At the PBEsol+D3(BJ) level, GePbN₂O in Cm, #8 (remark: doubtful: it relaxed to a cell whose proportions differ from the given one's by over 8%) shows a volume per atom of 15 Å³ per atom. At the LDA level, indium in I4/mmm shows a volume per atom of 24 Å³ per atom. As measured, In (I4/mmm) has a volume of 26.14 Å³/atom (diffraction). At the PBE level, CuPt-ordered In<sub>2</sub>PAs in R3m shows a volume per atom of 28 Å³ per atom. According to PBEsol, lead in Fm-3m has a volume per atom of 30 Å³ per atom. In the lab, it shows a volume of 30.33 Å³/atom (diffraction). At the PBEsol level, SnGeCSi5 in Cm shows a volume per atom of 19 Å³ per atom. According to PBEsol, Ti<sub>3</sub>Ag in Pm-3m has a volume per atom of 16 Å³ per atom. In experiments on Ti3Ag (P4/mmm), the volume is 17.31 Å³/atom (diffraction). At the AM05 level, TiHf<sub>2</sub>NbO<sub>8</sub> in C2/m (remark: doubtful) shows a volume per atom of 12 Å³ per atom. At the PET-OMat-S (machine-learned potential) level, Fe8Co4NiPd3 in Pmm2 shows a volume per atom of 12 Å³ per atom. According to r2SCAN, ZrV<sub>2</sub>W<sub>3</sub>Si<sub>3</sub> in Amm2 has a volume per atom of 15 Å³ per atom. According to PET-OMAD-S (machine-learned potential), Au<sub>3</sub>CuSn<sub>4</sub> in C2/m has a volume per atom of 21 Å³ per atom. At the r2SCAN+rVV10 level, Se in C2 shows a volume per atom of 27 Å³ per atom. Experiment gives Se (P21/c) a volume of 29.81 Å³/atom (299 K, diffraction). According to SevenNet-l3i5 (machine-learned potential), PtNiGe<sub>2</sub> in Pmn2<sub>1</sub> has a volume per atom of 15 Å³ per atom.